Br4CaCsK (I4mm); DFT-HSE06; calculated minimum vertical gap between the valence and conduction bands 5.52 eV; calculated band gap including spin-orbit coupling 5.31 eV
Co2Ti3Zn3 (P-62m); DFT-r2SCAN; shear modulus G 56.7 GPa; modulus of elasticity 149 GPa; ν 0.32; calculated density 6.77 g/cc; bulk modulus under hydrostatic loading 135 GPa; universal anisotropy index (5G_V/GR + KV/KR − 6) 0.04
AlBaO5U (C2/c); r2SCAN+U; total magnetic moment per atom 0.0 μB per atom
Al2PtY (Pnma); DFT-r2SCAN; ħω_p 2.83 eV; r.m.s. Fermi speed 4.74 ×10⁵ m/s; bulk resistivity × electron mean free path 30.5 ×10⁻¹⁶ Ω m²; plasma frequency along the direction where it is lowest 2.06 eV; largest intraband plasma frequency 3.83 eV; resistivity × MFP along the best axis 17.5 ×10⁻¹⁶ Ω m²
C7H6CuIN4 (P-1); r2SCAN+rVV10; magnitude of e²qQ/h at the I site 436 MHz; highest-frequency I NQR line 127 MHz
Co2Ga4Y3 (C2/m); DFT-r2SCAN; ħω_p 1.87 eV; r.m.s. Fermi speed 2.21 ×10⁵ m/s; bulk resistivity × electron mean free path 34.0 ×10⁻¹⁶ Ω m²; plasma frequency along the direction where it is lowest 1.50 eV; largest intraband plasma frequency 2.07 eV; resistivity × MFP along the best axis 29.1 ×10⁻¹⁶ Ω m²
barium titanium trisulfide (Cmc2_1); DFT-HSE06; calculated minimum vertical gap between the valence and conduction bands 0.73 eV; calculated band gap including spin-orbit coupling 0.73 eV; calculated minimum vertical band gap in the presence of SOC 0.73 eV; vs experimental value: BaTiS3 (quasi-1D hexagonal, P63cm): band gap 0.28 eV (optical absorption)
CoF6MgTl2 (Fm-3m); r2SCAN+U shifted to the HSE06 gap; direct absorption onset at α = 10 μm⁻¹ 5.76 eV; direct optical absorption coefficient α at λ = 589 nm 0.00 per μm; ideal solar cell efficiency η (thickness L = 0.5 μm, direct absorption) 0.0 %
FeB4 (Immm); DFT-r2SCAN; closest B–B contact distance 1.68 Å; shortest Fe–B bond length 2.03 Å
Cr4TaV (F-43m); DFT-r2SCAN; volume-specific absorption cross-section σ_abs/V of a small sphere in H₂O (400–700 nm) 7.6 μm²/μm³; volume-specific absorption cross-section σ_abs/V of a small sphere in H₂O (700–1350 nm) 2.4 μm²/μm³
CaO6SeV (P-31c); DFT-r2SCAN; magnitude of e²qQ/h at the O site 7.75 MHz; highest-frequency O NQR line 2.27 MHz
Rh2Zn4GeSi (P-6m2); DFT-r2SCAN; shear modulus G 60.7 GPa; modulus of elasticity 160 GPa; ν 0.32; calculated density 7.97 g/cc; bulk modulus under hydrostatic loading 142 GPa; universal anisotropy index (5G_V/GR + KV/KR − 6) 0.65